{"formula": "rutile tin dioxide", "case": "+1.6% uniaxial strain along [110]", "xc": "r²SCAN", "remark": "without LO-TO splitting", "highest-frequency Γ mode without LO–TO splitting [1/cm]": 750, "measured": "unstrained SnO2 (rutile (cassiterite), P42/mnm): highest zone-centre phonon 773 cm⁻¹ (Raman)"}
{"formula": "MoVGe4", "sg": "C2/m, no. 12", "xc": "GGA-PBEsol", "remark": "without LO-TO splitting", "highest-frequency Γ mode without LO–TO splitting [1/cm]": 277}
{"formula": "GaTiB", "sg": "P-6m2, no. 187", "case": "-1% biaxial strain in the (0001) plane", "xc": "MACE-MPA-0 (machine-learned potential)", "remark": "without LO-TO splitting", "highest-frequency Γ mode without LO–TO splitting [1/cm]": 659}
{"formula": "TiTa4Mo", "sg": "C2/m", "case": "-0.75% uniaxial strain along [100]", "xc": "PET-OMat-S (machine-learned potential)", "remark": "without LO-TO splitting", "highest-frequency Γ mode without LO–TO splitting [1/cm]": 223}
{"formula": "Sc4Co", "sg": "I4/m", "case": "-0.5% biaxial strain in the (100) plane", "xc": "MACE-MPA-0 (machine-learned potential)", "remark": "without LO-TO splitting", "highest-frequency Γ mode without LO–TO splitting [1/cm]": 206}
{"formula": "AlGa2SbAs2", "sg": "Cm, no. 8", "xc": "PET-OMat-S (machine-learned potential)", "remark": "without LO-TO splitting", "highest-frequency Γ mode without LO–TO splitting [1/cm]": 338}
{"formula": "Cr3N", "sg": "P6322", "xc": "GGA-PBEsol", "remark": "without LO-TO splitting", "highest-frequency Γ mode without LO–TO splitting [1/cm]": 702}
{"formula": "vulcanite copper monotelluride", "sg": "Pmmn, no. 59", "case": "+4.5% biaxial strain in the (001) plane", "xc": "rVV10", "remark": "without LO-TO splitting", "highest-frequency Γ mode without LO–TO splitting [1/cm]": 166}
{"formula": "Pd3Sc2Mg", "sg": "P4/mmm, no. 123", "xc": "PET-OMat-S (machine-learned potential)", "remark": "without LO-TO splitting", "highest-frequency Γ mode without LO–TO splitting [1/cm]": 265}
{"formula": "Au2MgCa", "sg": "P4/mmm, no. 123", "case": "+1.2% shear strain between [100] and [001]", "xc": "vdW-DF", "remark": "without LO-TO splitting", "highest-frequency Γ mode without LO–TO splitting [1/cm]": 224}
{"formula": "Ti2MoAlC2", "sg": "P3m1", "xc": "MACE-MPA-0 (machine-learned potential)", "remark": "without LO-TO splitting", "highest-frequency Γ mode without LO–TO splitting [1/cm]": 646}
{"formula": "RuTi3", "sg": "Immm, no. 71", "xc": "PET-MAD-S 1.6 (machine-learned potential)", "remark": "without LO-TO splitting", "highest-frequency Γ mode without LO–TO splitting [1/cm]": 278}
{"formula": "Mn7Pd", "sg": "Im-3m", "xc": "r²SCAN", "remark": "without LO-TO splitting", "highest-frequency Γ mode without LO–TO splitting [1/cm]": 265}
{"formula": "YLaAl2Si2", "sg": "P-3m1", "xc": "GGA-PBEsol", "remark": "without LO-TO splitting", "highest-frequency Γ mode without LO–TO splitting [1/cm]": 439}
{"formula": "AgMg2InO4", "sg": "I-42m", "xc": "SevenNet-0+D3(BJ) (machine-learned potential)", "remark": "without LO-TO splitting", "highest-frequency Γ mode without LO–TO splitting [1/cm]": 545}
{"formula": "Sn3Se4Te2", "sg": "P3m1, no. 156", "case": "at 1 GPa", "xc": "r2SCAN+D3(BJ)", "remark": "without LO-TO splitting", "highest-frequency Γ mode without LO–TO splitting [1/cm]": 244}
{"formula": "Al2Cu2Pd2TiTa", "sg": "P-4m2, no. 115", "xc": "PET-MAD-S 1.6 (machine-learned potential)", "remark": "without LO-TO splitting", "highest-frequency Γ mode without LO–TO splitting [1/cm]": 315}
{"formula": "CuCdOS", "sg": "P4/nmm, no. 129", "case": "+1.5% biaxial strain in the (100) plane", "xc": "SevenNet-0 (machine-learned potential)", "remark": "without LO-TO splitting", "highest-frequency Γ mode without LO–TO splitting [1/cm]": 523}
{"formula": "Zn7CdSe2Te6", "sg": "Pmm2, no. 25", "case": "+1.6% biaxial strain in the (010) plane, other dimensions held", "xc": "GGA-PBEsol", "remark": "without LO-TO splitting", "highest-frequency Γ mode without LO–TO splitting [1/cm]": 198}
{"formula": "VMgO3", "sg": "Cmcm, no. 63", "case": "+0.8% biaxial strain in the (100) plane", "xc": "HISS", "remark": "without LO-TO splitting", "highest-frequency Γ mode without LO–TO splitting [1/cm]": 1035}
{"formula": "ZnHg3Se2Te2", "sg": "Pmm2, no. 25", "xc": "GGA-PBEsol", "remark": "without LO-TO splitting", "highest-frequency Γ mode without LO–TO splitting [1/cm]": 183}
{"formula": "AlLaLi2O4", "sg": "I-42m, no. 121", "xc": "GGA-PBEsol", "remark": "without LO-TO splitting", "highest-frequency Γ mode without LO–TO splitting [1/cm]": 679}
{"formula": "ZnSc3N", "sg": "Pm-3m, no. 221", "xc": "HSE", "remark": "without LO-TO splitting", "highest-frequency Γ mode without LO–TO splitting [1/cm]": 468}
{"formula": "ScTaO4 (scandium tantalate)", "sg": "C2/c, no. 15", "case": "on the lattice of LuTaO4", "xc": "GGA-PBEsol", "remark": "without LO-TO splitting", "highest-frequency Γ mode without LO–TO splitting [1/cm]": 762}